Calculated properties

We ran PBE+D3(BJ) on a neutral Ti vacancy in ZrTiS4 [P-3m1] (24-atom cell) and found that its average outward breathing displacement of the defect's nearest neighbours is -0.022 Å and its greatest distance moved by any host atom is 0.099 Å.
We ran DFT-PBEsol on fluorite CdF2(110) (21.0 Å thin film) and found that its E_surf is 0.58 J/m².
We ran HSE06@PBE on AlGa2P3(11-20) [P3m1] (5.7 Å thin film) and found that its E_vac − E_CBM is 4.88 eV.
When a neutral Si vacancy (site 2 of 2) in R8 Si [R-3] (under -1% of biaxial strain in the (0001) plane, 32-atom cell) is calculated with DFT-PBE, the calculated gap between the highest occupied and lowest unoccupied levels is 0.000 eV.
We ran DFT-PBE on a Sn substitutional on In in InLiOTe [Pmm2] (on 1 of 8 sublattice sites) and found that its electronic DOS in a window of about ±0.4 eV centered on the Fermi energy is 0.174 states/eV per atom.
When Al substituting for Cd (site 2 of 3) in Cd3Zn3S4Se2 [P3m1] (1 in 9) is calculated with DFT (LDA) (remark: doubtful: it includes the strain energy of another functional's geometry), the energy of substitution is 0.12 eV.
When InN2Sc [P4/mmm] is calculated with PBE0, the calculated band gap is 2.35 eV.
When H5O10P3 [P-1] is calculated with MACE-MPA-0+D3(BJ) (machine-learned potential), the volume per atom is 9.5 Å³ per atom.
When C2GeSi [I-42d] is calculated with DFT-PBE, the lattice constant a is 4.492 Å, the c is 8.977 Å, the ρ is 4.575 g/cm^3, the avg. NN distance r_NN is 1.922 Å and the minimum interatomic distance excluding H atoms is 1.898 Å.
When Ge3Si2Sn [Cmc21] is calculated with PET-OMAD-S (machine-learned potential), the formation energy per atom is 0.03 eV/atom.
When a neutral Ga vacancy (next to 1 Ga and 3 Se) in Ga2In2SSe3 [P3m1] (32-atom supercell, referenced to the pure elements) is calculated with r2SCAN+D3(BJ) (remark: doubtful: it includes the strain energy of another functional's geometry), the defect formation enthalpy ΔH_f is 3.13 eV.
When an As substitutional on Si in Ge7Si [R3] (on 1 of 4 sublattice sites) is calculated with DFT-PBE (remark: doubtful: it includes the strain energy of another functional's geometry), the energy of substitution is -0.11 eV.
We ran PBE+D3(BJ) on Cl3I3PbTi [P3] and found that its formation energy per atom is -1.26 eV/atom.
When an isolated sheet of PtS4Sn [P2/m] (1 monolayer) is calculated with HSE06@PBE, the E_vac − E_CBM is 4.63 eV.
We ran PBE0 on a neutral Sr vacancy in Sr2ZrTiO6 [I4/m] (40-atom cell) and found that its calculated gap between the highest occupied and lowest unoccupied levels is 0.000 eV, its total magnetization of the cell is 2 μ_B and its largest local magnetic moment (spin contribution) is 0.134 μ_B.
When InLiO [P4/mmm] is calculated with PW91, the electronic DOS in a window of about ±0.2 eV centered on the Fermi energy is 0.160 states/eV per atom.
We ran DFT (r2SCAN) on neutral antisite Al on the Hf sublattice in C14 Al2Hf (cell size N_atoms = 36) and found that its average outward breathing displacement of the defect's nearest neighbours is 0.006 Å and its greatest distance moved by any host atom is 0.086 Å.
Experimentally, SnS (Pnma) has an electron affinity of 3.65 eV (single crystal, 300 K, XPS and IPES). We ran PBE0@PBE on the (010) surface of SnS [Pnma] (8.0 Å film) and found that its E_vac − E_CBM is 3.52 eV.
We ran hybrid DFT (HSE06) on As2BiCl3Pb2Sr2 [Cm] (remark: doubtful: it includes the strain energy of another functional's geometry) and found that its energy relative to the composition-weighted average of Sr2Pb2As3Cl3 and Sr2Pb2Bi3Cl3 in their Cm forms is -9.381 meV per atom.
When a film, in (010) orientation, of TaW (film thickness ~12 Å, {110}-oriented with respect to the parent cubic axes, Ti in place of the outermost Ta) is calculated with DFT-PBE, the WF is 4.57 eV.
In experiments on Sn (I41/amd), the volume is 27.06 Å³/atom (298 K, diffraction). We ran r2SCAN+rVV10 on Sn [I4/mmm] and found that its volume per atom is 36.9 Å³ per atom.
When GeN8PbSi3Sn [Pm] is calculated with DFT-PBE (remark: doubtful), the harmonic mean of the directional hole effective masses is 1.723 m_0.
We ran DFT-PBE on the (100) surface of HfTiO4 [C2/m] (6.1 Å film) and found that its avg. NN distance r_NN is 1.912 Å, its film thickness measured between the outermost atomic centers is 6.148 Å and its shortest nearest-neighbor distance is 1.827 Å.
When a N substitutional on O (next to 3 Si) in O8Si3Sn [Cmmm] (on 1 of 32 sublattice sites) is calculated with SevenNet-0 (machine-learned potential), the energy of substitution is 4.67 eV.